First-principles data

formula  space group  case  method  remark  result  measured
SrPd  Cmcm  H interstitial (H_i)  r²SCAN  -  H–host binding energy for a single guest atom 0.42 eV; change in cell volume induced by one extra hydrogen atom 6.4 Å^3; change in total magnetization of the cell upon insertion of one H atom 0.00 μB  -
UIn3  I4/mmm  -  r²SCAN  -  average volume per atom 25.8 Å³ per atom  UIn3 (Pm-3m): volume 24.35 Å³/atom (diffraction)
LiRhF4  P21/c  -  r²SCAN  -  ΔHf -2.27 eV/atom  -
PdGa  Pnma  -  r²SCAN  -  ΔHf -0.56 eV/atom  PdGa (P213): formation enthalpy -143.2 kJ/mol (powder, direct synthesis calorimetry)
Cs2Li3InS4  Ibam  -  r²SCAN  -  magnetic moment per atom 0.00 μB/atom  -
RaAuBi  P-6m2  -  r²SCAN+rVV10  -  volumetric elastic modulus 45 GPa; rigidity modulus 23 GPa; Young modulus 58 GPa  -
Hg4SiO4  I41/a  start: r²SCAN  GW (G0W0@r²SCAN)  -  calculated energy band gap 2.32 eV  -
silicon (dopant: boron, concentration: 10^20.41 atoms/cm³, growth temperature: 1200 °C)  -  -  Ours   (r²SCAN)  -  log10 of the p-type carrier density in 1/cm³ 20.41; acceptor ionisation energy 0.0274 eV; supersaturation Δμ 0.141 eV  -
crystalline NbMo (B2) at Mo-richness level 0.6  -  -  VASP (PBEsol)  -  mean specific surface energy 2.69 J/m^2; workfunction spread 415 meV; mean value of the surface stress 1.95 N/m  -
SiC: 4H-SiC with 2 Al and 3 C added, and 2 Si removed, in charge state −1, structure 728aae  -  -  Ours   (PBEsol)  -  energy difference ΔE with respect to the starting configuration -8.14 eV  -
BaIr2Si2  I4/mmm  -  GGA-PBE  -  magnetic moment per atom 0.00 μB/atom  -
Ta2MoSn (111)  Fm-3m  -  r²SCAN+rVV10  perhaps lowered by a distortion  surface energy σ 1.83 J/m^2  -